When scheelite scandium orthovanadate is calculated with r2SCAN, the theoretical density is 4.25 g/cm3, the signed distance to the hull of all other phases (positive above) is 24 meV/atom and the cohesive energy of the solid is 6.46 eV/atom. When ScVO4 (I41/amd) is measured, the density is 3600 kg/m³. We ran r2SCAN on LaVO4 (lanthanum orthovanadate) [I41/a] and found that its volume per atom is 13.5 Å3/atom. When LaVO4 (P21/c) is measured, the volume is 13.91 Å³/atom (diffraction). We ran r2SCAN+rVV10 on Pt2Se [R-3m] and found that its ΔEf is 0.00 eV/atom. We ran r2SCAN on HfTi3Fe2Pd3Sn4 [P42mc] (remark: the magnetic order is undecided) and found that its magnetic moment is 0.24 Bohr magnetons per atom. We ran r2SCAN+rVV10 on Ti2O3(TeO3) [P21] and found that its theoretical density is 4.89 g/cm3 and its cohesive energy of the solid is 5.84 eV/atom. When NiB3 [C2/m] is calculated with r2SCAN, the volume per atom is 7.6 Å3/atom. When CuCd2O3 [Immm] (start: HSE06) is calculated with G0W0@HSE06, the G0W0 quasiparticle band gap with an HSE06 starting point is 1.51 eV, the minimum spin-conserving direct band gap (HSE06+G0W0) is 2.35 eV, the spin splitting of the conduction band edge (HSE06+G0W0) is 0.00 eV and the exchange splitting of the valence band maximum from G0W0 on top of HSE06 is 0.00 eV. We ran r2SCAN on Ti5CrB9 [Cmcm] and found that its theoretical density is 4.79 g/cm3, its signed distance to the hull of all other phases (positive above) is 41 meV/atom, its cohesive energy of the solid is 6.48 eV/atom and its N(EF) is 0.19 per eV per atom. When W2Co3Si [P63/mmc] (double counting: fixed, bands: pbesol, kelvin: 600) is calculated with PBEsol+DMFT at 600 K with a fixed double counting, paramagnetic, the PM-state E_gap (DMFT) is 0.0 eV, the mass enhancement m*/m from DFT+DMFT is 1.24, the coefficient of the T-linear electronic heat capacity per formula unit in DMFT is 24.7 mJ/(mol K²), the largest dynamically screened local magnetic moment along a single axis in the paramagnetic phase (DMFT) is 0.17 μ_B and the largest DMFT instantaneous local moment m_inst along the spin quantisation axis is 1.44 μ_B. When Sn2Ge [R3m] is calculated with r2SCAN, the ΔEf is 0.03 eV/atom. When SrZn2N2 [P-3m1] is calculated with r2SCAN, the modulus of rigidity is 83 GPa and the Young's modulus E is 203 GPa. When La2Mg2Te5 [Cmc21] is calculated with r2SCAN+rVV10, the theoretical density is 5.79 g/cm3, the signed distance to the hull of all other phases (positive above) is 43 meV/atom and the cohesive energy of the solid is 4.20 eV/atom. When Ir2OS3 [Pbca] is calculated with r2SCAN+rVV10, the volume per atom is 14.8 Å3/atom. We ran diffusion Monte Carlo on cohesion (with LDA's fixed nodes, against r2SCAN) on Be23Si5N22 [Pm] and found that its DMC correction to E_coh is -0.16 eV/atom. When Ba2OSe [Pmmn] is calculated with r2SCAN+rVV10, the ΔEf is -2.59 eV/atom. When P4S10 [P-1] is calculated with r2SCAN+rVV10, the theoretical density is 2.11 g/cm3, the signed distance to the hull of all other phases (positive above) is -6 meV/atom and the cohesive energy of the solid is 3.42 eV/atom. Experimentally, it has a density of 2.03 g/cm³ (triclinic).